DFT results

Crystal	Symmetry	System	Functional	Remark	Result	lab value
Ga2Se2Te	No. 166	(0001) in-plane biaxial strain of +1%, no out-of-plane cell relaxation	r2SCAN+rVV10	-	density of states within about 0.2 eV of the Fermi level 0.266 states/eV per atom; energy relative to the unstrained cell 2.305 meV/atom; mean in-plane stress, positive in tension 1.512 GPa	-
Na2GeN2	No. 139	-	HSE06	-	theoretical band gap 1.47 eV	-
ZrAl2Ga	I4/mmm	-	HSE06	-	density of states within about 0.2 eV of the Fermi level 0.257 states/eV per atom; mean Fermi velocity 8.065 10⁵ m/s; shear modulus (Hill average) 88.51 GPa; Young's modulus (Hill average) 209.4 GPa; elastic constant C11 198.6 GPa; elastic constant C12 100.8 GPa	-
LiSrP	P63/mmc	-	PBEsol	-	formation energy -1.00 eV/atom	-
aluminum niobium oxide AlNbO4	No. 30	uniaxial strain ∥ [100]: +0.8%	r2SCAN	without LO-TO splitting	highest zone-center phonon frequency 880 cm-1	-
zinc-blende BeSe	-	+2.4% biaxial strain parallel to (111)	r2SCAN	-	volume 17.9 Å³/atom	-
CuHg2GaSeS3	No. 1	-	r2SCAN	-	highest zone-centre vibration of the computed cell 332.5 cm⁻¹; energy of mixing from CuHg2GaSe4 and CuHg2GaS4 in the I-4 structure 2.537 meV/atom	-
In4Al2P3Sb3	No. 156	uniaxial strain ∥ [11-20]: +0.8%	r2SCAN+D3(BJ)	-	volume 28.1 Å³/atom	-
TaHfMo4 intermetallic	No. 164	-	HSE06	-	density of states within about 0.2 eV of the Fermi level 0.652 states/eV per atom	-
H2GaBr5	P1	-	HSE06+D3(BJ)	-	volume 27.0 Å³/atom	-
silver aluminum sulfide AgAlS2	No. 115	with the lattice vectors of AgAlSe2	PBEsol+D3(BJ)	-	theoretical band gap 0.99 eV	unstrained AgAlS2 (I-42d): band gap 3.13 eV (single crystal, room-temperature gap)
silver zinc scandium selenide AgZnScSe3	No. 8	-	PBEsol	-	formation energy -0.81 eV/atom	-
Ga3AlNAs3	No. 25	-	rev-vdW-DF2	-	theoretical band gap 0.00 eV	-
sodium lithium beryllium antimonide NaLiBe2Sb2	No. 164	with the lattice vectors of NaLiBe2As2	optB86b-vdW	-	density of states within about 0.2 eV of the Fermi level 0.146 states/eV per atom	-
Nb3Pd2	I4/mmm	-	r2SCAN	-	volume 16.5 Å³/atom	-
NaRb2TlBr6	R-3	-	vdW-DF3-opt1	-	formation energy -1.48 eV/atom	-
zirconium carbide Zr5C	No. 166	-	PBEsol	without LO-TO splitting	highest zone-center phonon frequency 593 cm-1	-
silver scandium manganese chloride AgScMnCl6	No. 149	with the lattice vectors of KScMnCl6	HSE06	-	largest spin moment on one atom 4.652 μB	-
CdMg5S5Se	No. 156	-	PET-OMAD-S (machine-learned potential)	-	shear modulus (Hill average) 15.51 GPa; Young's modulus (Hill average) 42.52 GPa; elastic constant C11 77.81 GPa; elastic constant C12 47.33 GPa; elastic constant C13 39.45 GPa; elastic constant C33 84.11 GPa	-
Ca4NBiTe	No. 63	-	r2SCAN	-	mean electron effective mass 0.31 m_e	-
cadmium lead fluoride CdPbF6	No. 148	with the lattice vectors of ZnPbF6	HSE06	-	theoretical smallest direct gap 4.402 eV	-
barium copper oxide BaCu2O4	No. 88	-	AM05	-	theoretical band gap 0.60 eV	-
AgIn2AsSe2	I-4m2	-	MS0	-	theoretical band gap 0.00 eV	-
ZnHgS2	Pmn21	-1.5% biaxial strain in the (001) plane	PBEsol	-	theoretical smallest direct gap 0.470 eV	-
TiRuPtAl	F-43m	-	PBEsol	-	formation energy -0.85 eV/atom	-
chalcopyrite CuGaS2	-	uniaxial strain ∥ [110]: -1%	HSE06	-	volume 18.9 Å³/atom	unstrained CuGaS2 (I-42d): volume 18.72 Å³/atom (diffraction)
zinc-blende SiGe	No. 216	ε = +1% along [110], all other strain components zero	GFN1-xTB (tight binding)	-	energy relative to the unstrained cell 0.914 meV/atom; uniaxial stress, positive in tension 1.298 GPa	-
HfMoCN	No. 31	-	r2SCAN+D3(BJ)	-	formation energy -0.67 eV/atom	-
K2SnHfTe3Se	Pm	-	PBEsol	-	formation energy -0.87 eV/atom	-
MgSnO2	I4mm	-	HSE06+D3	-	theoretical band gap 2.97 eV	-
Ta2W2Ir	I4/mmm	-	PBEsol	-	formation energy -0.21 eV/atom	-
Sn4STe3	No. 166	-	r2SCAN+SOC	-	volume 30.1 Å³/atom	-